DFT results

DFT-PBE predicts that the rhombohedral ordered Sn0.25Si0.25Ge0.5 (11-20) surface (R3m) (8.3-Å-thick slab passivated with hydrogen) has a surface energy referenced to the bulk and molecular H2 of 0.236 J m⁻².
DFT-PBE gives the orthorhombic Cu2GeSe3 (100) surface (t_film = 4.0 Å) an ionization energy of 4.79 eV.
DFT-PBEsol predicts that antiferrodistortive SrTiO3 has a theoretical band gap of 1.96 eV. When SrTiO3 (I4/mcm) is measured, the band gap is 3.25 eV (perovskite, single crystal, 8 K, time-gated photoluminescence).
DFT (LDA) gives an isolated sheet of ordered Sn0.5Ge0.5Se (remark: doubtful) a CBM depth below vacuum of 3.91 eV.
DFT (r2SCAN) predicts that a sheet of GeBi2Te4 (under +1% of biaxial strain in its plane) has an ionization energy of 5.37 eV.
DFT-PBEsol gives the Zn_Al defect (next to 8 Al, 1 Nb and 3 Ta) in monoclinic ordered Ta0.5Nb0.5Al3 (C2/m) (1/18 substitution) an a-axis length of 9.384 Å, a unit-cell edge length b of 3.819 Å, a c-axis length of 7.634 Å, an average distance from the dopant site to its 12 nearest neighbors of 2.799 Å and a ΔV_atom/V_atom of -0.257 %.
DFT-PBEsol predicts that the orthorhombic Pd4Ni2Si3 (010) surface (Amm2) (t_film = 21.2 Å) has a density of states within about 0.2 eV of the Fermi energy of 0.260 states/eV per atom.
DFT (LDA) gives the monoclinic TiAl (001) surface (C2/m) (t_film = 8.6 Å) (remark: doubtful: it includes the strain energy of another functional's geometry) a surface energy σ of 2.41 J m⁻².
DFT-PBEsol gives cubic Cr3Ga (Pm-3n) an a-axis length of 4.545 Å. Experiment gives Cr3Ga (Pm-3n) a = 4.645 Å (Cr3Si type).
DFT-PBE gives Pb4S2SeTe (P2/m) (remark: doubtful) an electron effective mass m* of 0.14 m_0.
PET-MAD-S 1.6 (machine-learned potential) predicts that the C40 MoSi2 (0001) surface (t_film = 4.4 Å) has a surface energy σ of 2.03 J m⁻².
revPBE predicts that rhombohedral RuAl (R-3m) (+1% biaxial strain in the (111) plane) has a density of states within about 0.4 eV of the Fermi energy of 0.745 states/eV per atom.
PET-MAD-S 1.6 (machine-learned potential) predicts that the neutral Vac_C defect in zinc-blende TaC (C-rich case, periodic cell with 32 atoms) has a defect formation enthalpy ΔH_f of 2.09 eV.
DFT-PBE gives the trigonal NiCuAl (11-20) surface (P3m1) (t_film = 6.7 Å) a workfunction of 4.43 eV.
DFT-PBEsol predicts that the In_Mg defect in rhombohedral MgSiN2 (R-3m) (1/7 substitution) has an energy of substitution of 6.03 eV.
SevenNet-0 (machine-learned potential) predicts that monoclinic InGaAsSb (Pm) has a V/N of 29.8 Å^3/atom.
PET-OMat-S (machine-learned potential) gives C40 VSi2 (P6222) a formation energy from the elements of -0.48 eV per atom. Measurements on it find a formation enthalpy of -125.6 kJ/mol (hexagonal).
r2SCAN+D3(BJ)-ATM predicts that the neutral Vac_As defect (site 4 of 5) in trigonal In6PAs5 (P3m1) (36 atoms per supercell) (remark: doubtful: the moment doesn't fit the electron count, so bands are partly filled on this k-mesh) has a net spin magnetic moment per cell of 0.875 Bohr magnetons and a largest local magnetic moment (spin contribution) of 0.065 Bohr magnetons.
AM05 predicts that the Se_Te defect (next to 3 Ag and 1 As) in orthorhombic AgCuAs2Te2 (Pmn2_1) (1/8 substitution) has a density of states within about 0.4 eV of the Fermi energy of 0.227 states/eV per atom.
LDA (VWN) predicts that the zinc-blende BP (110) surface (F-43m) (t_film = 9.5 Å) (remark: doubtful: it includes the strain energy of another functional's geometry) has a surface energy σ of 2.40 J m⁻².
DFT-PBE gives the wurtzite AgBr (11-20) surface (t_film = 8.7 Å) a CBM depth below vacuum of 4.33 eV. In the lab, AgBr (Fm-3m) shows an electron affinity of 3.5 eV.
DFT (r2SCAN) gives a (11-20) film of YAlO3 (about 8 Å thick (on the ordered crystal's own axes), with S for the outermost O) a CBM depth below vacuum of 4.19 eV.
DFT (LDA) predicts that monoclinic WMo3S5Se3 (Pm) has a directional harmonic mean hole mass ⟨1/m_h*⟩⁻¹ of 0.869 m_0.
HSE06@PBE gives a slab cut parallel to the (110) plane of CdTe (thickness of about 9 Å, with substitution of the outermost Te by S) a theoretical minimum direct band gap of 1.561 eV.
PET-MAD-S 1.6 (machine-learned potential) gives the monoclinic ordered Zr0.5Ti0.5O2 (001) surface (P2/c) (t_film = 7.7 Å) a surface energy σ of 1.22 J m⁻².
SevenNet-l3i5 (machine-learned potential) gives the (110) surface of PtNiAl2 (P4/mmm) (10.5 Å film) a surface energy σ of 1.25 J m⁻².
r2SCAN+rVV10 gives As substituting for Se (site 1 of 4) in Mo4Se4TeS3 (Cm) (1 in 8) (remark: doubtful: it includes the strain energy of another functional's geometry) an energy of substitution of 1.60 eV.
DFT-PBEsol gives monoclinic Ti3VO8 (C2/m) an a-axis length of 9.152 Å, a unit-cell edge length b of 5.824 Å and a c-axis length of 4.575 Å.
DFT-PBEsol predicts that the neutral Mn_Ti defect in TiMnO3-II (40-atom cell, chemical potentials of the pure elements) has a defect formation enthalpy ΔH_f of 4.25 eV.
DFT (LDA) predicts that Al substituting for Si in gamma-Fe2SiO4 (Fd-3m) (1 in 4) (remark: doubtful) has a density of states within about 0.4 eV of the Fermi energy of 0.463 states/eV per atom and a spin polarisation in the vicinity of the Fermi level of -70.23 %.
DFT-PBEsol predicts that the FeB-type YNi (010) surface (t_film = 8.1 Å) has a workfunction of 3.46 eV.
DFT-PBEsol predicts that monoclinic SnPb2HgSeTe3 (Pm) has an average bond length from Pb to its 2 closest atoms of 2.985 Å and an average bond length from Sn to its 2 closest atoms of 2.939 Å.